{"formula": "orthorhombic Al2O6SrZr", "sg": "Imm2, orthorhombic", "case": "-0.8% biaxial strain parallel to (001)", "xc": "rigid-ion Morse (force field)", "atomic volume [Å3/atom]": 10.4}
{"formula": "orthorhombic AlCuRuW", "sg": "Pmmm, orthorhombic", "xc": "DFT (r2SCAN)", "atomic volume [Å3/atom]": 13.9}
{"formula": "monoclinic B2InN2P", "sg": "Cm, monoclinic", "xc": "DFT (PBEsol)", "atomic volume [Å3/atom]": 15.0}
{"formula": "InGaSe2", "sg": "P-6m2", "xc": "PBE+D3", "atomic volume [Å3/atom]": 27.7}
{"formula": "rhombohedral As4CdIn4Te", "sg": "R3m, rhombohedral", "xc": "MACE-MPA-0 (machine-learned potential)", "atomic volume [Å3/atom]": 31.0}
{"formula": "In2Ga4As5Sb", "sg": "P3m1", "case": "-1% uniaxial strain along [11-20]", "xc": "DFT (PBE)", "atomic volume [Å3/atom]": 27.1}
{"formula": "cubic silver(I) selenide", "sg": "Fm-3m, cubic", "case": "+2.4% biaxial strain parallel to (001)", "xc": "PBE+D3(BJ)", "atomic volume [Å3/atom]": 21.2, "lab value": "unstrained Ag2Se (P212121): volume 19.86 Å³/atom (290 K, diffraction)"}
{"formula": "tetragonal Mg2S5Sn2Sr", "sg": "I4/mmm, tetragonal", "xc": "DFT (PBE)", "atomic volume [Å3/atom]": 23.2}
{"formula": "tetragonal ordered InP0.8As0.2", "sg": "I-4m2, tetragonal", "case": "+1.5% biaxial strain parallel to (001)", "xc": "DFT (PBE)", "atomic volume [Å3/atom]": 27.4}
{"formula": "BaSrIrO4", "sg": "I4mm", "case": "-2% biaxial strain in the (001) plane", "xc": "SevenNet-0 (machine-learned potential)", "atomic volume [Å3/atom]": 14.8}
{"formula": "rhombohedral ordered GeS0.5Se0.5", "sg": "R-3m, rhombohedral", "xc": "PET-MAD-S 1.6 (machine-learned potential)", "atomic volume [Å3/atom]": 21.2}
{"formula": "monoclinic ordered Hf0.25Ti0.75Si0.5Ge0.5", "sg": "Pm, monoclinic", "case": "-2.25% biaxial strain parallel to (001)", "xc": "PET-OMAD-S (machine-learned potential)", "atomic volume [Å3/atom]": 15.3}
{"formula": "VSi3", "sg": "Pm-3n", "xc": "DFT (PBEsol)", "atomic volume [Å3/atom]": 13.2}
{"formula": "MgZn3O4", "sg": "I-42m", "case": "+1.2% biaxial strain in the (001) plane", "xc": "PET-OMAD-S (machine-learned potential)", "atomic volume [Å3/atom]": 11.9}
{"formula": "rocksalt terbium monoselenide", "xc": "DFT (PBEsol)", "atomic volume [Å3/atom]": 23.6, "lab value": "volume 23.65 Å³/atom (diffraction)"}
{"formula": "orthorhombic ordered InTe0.5S0.5", "sg": "Ima2, orthorhombic", "case": "at 2 GPa", "xc": "DFT (PBE)", "atomic volume [Å3/atom]": 28.3}
{"formula": "orthorhombic HfO9Pb3Zr2", "sg": "Cmmm, orthorhombic", "xc": "DFT (PBE)", "atomic volume [Å3/atom]": 14.7}
{"formula": "trigonal As5B6N", "sg": "P31m, trigonal", "xc": "MACE-MPA-0+D3(BJ) (machine-learned potential)", "atomic volume [Å3/atom]": 12.5}
{"formula": "Sr2TiFeO6", "sg": "P4/mmm", "xc": "PET-OMat-S (machine-learned potential)", "atomic volume [Å3/atom]": 12.1}
{"formula": "chalcopyrite AgGaSe2", "sg": "I-42d", "xc": "DFT (PBEsol)", "atomic volume [Å3/atom]": 24.3, "lab value": "volume 24.26 Å³/atom (diffraction)"}
{"formula": "hexagonal AlGa2N3", "sg": "P63mc, hexagonal", "xc": "PET-OMat-S (machine-learned potential)", "atomic volume [Å3/atom]": 11.4}
{"formula": "rhombohedral BiLi2NbO6", "sg": "R3, rhombohedral", "case": "+1% biaxial strain parallel to (0001)", "xc": "DFT (PBEsol)", "atomic volume [Å3/atom]": 13.0}
{"formula": "orthorhombic CCsNS", "sg": "Pnma, orthorhombic", "xc": "MACE-MPA-0 (machine-learned potential)", "atomic volume [Å3/atom]": 29.2, "lab value": "volume 26.31 Å³/atom (diffraction)"}
{"formula": "tetragonal ordered PtNiGe0.5Si1.5", "sg": "P4mm, tetragonal", "case": "-2% biaxial strain parallel to (001)", "xc": "DFT (PBE)", "atomic volume [Å3/atom]": 13.5}